{"formula": "pyrophanite (manganese metatitanate)", "sg": "#148", "xc": "BLYP", "μ_spin(Mn) [Bohr magnetons]": 3.94, "experiment": "ordered moment 4.55 μB (powder, for Mn, 4.2 K, neutron diffraction)"}
{"formula": "rock-salt CaS", "sg": "Fm-3m", "xc": "PBE0", "volume per atom [Å³ per atom]": 23.1, "experiment": "volume 23.03 Å³/atom (diffraction)"}
{"formula": "zirconium triselenide", "sg": "#11", "xc": "vdW-DF-cx", "heat of formation [eV atom⁻¹]": -1.10}
{"formula": "rock-salt RbCl", "sg": "Fm-3m", "xc": "DFT (PBE)", "volume per atom [Å³ per atom]": 37.6, "experiment": "volume 35.63 Å³/atom (diffraction)"}
{"formula": "galenobismutite (Bi2PbS4)", "xc": "vdW-DF-cx", "aggregate shear modulus [GPa]": 28.3, "E_iso [GPa]": 72.8, "isotropic Poisson ratio ν": 0.288, "second-order elastic constant C11 [GPa]": 88.9, "second-order elastic constant C12 [GPa]": 38.2, "second-order elastic constant C13 [GPa]": 35.2}
{"formula": "YBCO (Ba2YCu3O7)", "xc": "BEEF-vdW", "longitudinal wave velocity v_l [km s⁻¹]": 5.29, "shear-wave speed [km s⁻¹]": 2.91, "Debye temperature θ_D [K]": 397, "experiment": "longitudinal speed of sound 4.2 km/s (ceramic, 300 K), transverse speed of sound 2.6 km/s (ceramic, 300 K), Debye temperature 383 K (calorimetric, from T^3 term at 6-12 K; oxygen-deficient, O7-δ)"}
{"formula": "SnMn3", "sg": "#194", "xc": "optB88-vdW", "μ_spin(Mn) [Bohr magnetons]": 2.49, "experiment": "ordered moment 3 μB (hexagonal, AB-stacked breathing kagome, for Mn, neutron diffraction)"}
{"formula": "thulium nickel borocarbide", "sg": "#139", "xc": "revPBE+D3", "remark": "4f moments left out", "net spin moment [μB/atom]": 0.00}
{"formula": "C15 HfCo2", "sg": "Fd-3m", "xc": "DFT (PBE)", "μ_spin(Hf) [Bohr magnetons]": 0.12, "μ_spin(Co) [Bohr magnetons]": 0.76}
{"formula": "zinc blende aluminum monophosphide", "xc": "DFT (PBEsol)", "heat of formation [eV atom⁻¹]": -0.58, "experiment": "formation enthalpy -164.4 kJ/mol (zincblende, 298.15 K)"}
{"formula": "α-titanium", "sg": "#194", "xc": "r2SCAN meta-GGA", "a-axis lattice constant [angstrom]": 2.936, "c [angstrom]": 4.638, "experiment": "a = 2.95, c = 4.65 Å (α (hcp))"}
{"formula": "dysprosium gallium garnet (DyGG)", "xc": "HSE06 hybrid DFT", "heat of formation [eV atom⁻¹]": -2.68}
{"formula": "rock salt lithium iodide", "xc": "r2SCAN meta-GGA", "bulk elastic modulus [GPa]": 21, "experiment": "bulk modulus 17.1 GPa (rocksalt, 293 K)"}
{"formula": "monoclinic sodium nickel dioxide", "xc": "r²SCAN+U", "bulk elastic modulus [GPa]": 126, "experiment": "bulk modulus 119.6 GPa (monoclinic Jahn-Teller distorted layered, 290 K, high-pressure neutron powder diffraction)"}
{"formula": "chalcopyrite ZnGeP2", "sg": "I-42d", "case": "on the r2SCAN structure", "xc": "DD-r²SCANH with spin-orbit coupling", "calculated E_g (direct) [eV]": 2.06, "experiment": "smallest direct gap 2.34 eV (300 K, reflectance spectra)"}
{"formula": "olivine-type lithium magnesium orthophosphate", "case": "after r2SCAN+rVV10 structural relaxation", "xc": "r2SCAN meta-GGA", "remark": "of the electrons alone, at long wavelengths", "refractive index": 1.61, "birefringence Δn": 0.0186}
{"formula": "hexagonal Mn3Ge", "sg": "#194", "xc": "HSEsol", "heat of formation [eV atom⁻¹]": -0.10}
{"formula": "CsCdInTe3", "sg": "C2/c", "xc": "DFT (PBEsol)", "heat of formation [eV atom⁻¹]": -0.60}
{"formula": "LiNbO3-type lithium metatantalate", "xc": "r2SCAN meta-GGA", "longitudinal wave velocity v_l [km s⁻¹]": 5.95, "shear-wave speed [km s⁻¹]": 3.58, "Debye temperature θ_D [K]": 537, "experiment": "longitudinal speed of sound 6.19 km/s, transverse speed of sound 3.6 km/s, Debye temperature 452 K (diffraction, tantalum-rich crystal, X-ray Debye-Waller factor)"}
{"formula": "rhombohedral Sb2Te3", "sg": "R-3m", "xc": "BEEF-vdW", "volume per atom [Å³ per atom]": 36.0, "experiment": "volume 31.24 Å³/atom (diffraction)"}
{"formula": "C15 Pt2Ce", "xc": "RPBE", "volume per atom [Å³ per atom]": 20.0}
{"formula": "ZnTa2O6", "sg": "P42/mnm", "xc": "DFT (PBEsol)", "volume per atom [Å³ per atom]": 11.4, "experiment": "ZnTa2O6 (Pbcn): volume 11.32 Å³/atom (diffraction)"}
{"formula": "iridium triantimonide", "sg": "#204", "xc": "BEEF-vdW", "longitudinal wave velocity v_l [km s⁻¹]": 4.33, "shear-wave speed [km s⁻¹]": 2.54, "Debye temperature θ_D [K]": 280, "experiment": "longitudinal speed of sound 4675 m/s (skutterudite, 298 K, ultrasonic), transverse speed of sound 2717 m/s (skutterudite, 298 K, ultrasonic), Debye temperature 303 K (skutterudite)"}
{"formula": "tetragonal caesium superoxide", "xc": "revPBE+D3", "volume per atom [Å³ per atom]": 25.0, "experiment": "volume 24.55 Å³/atom (diffraction)"}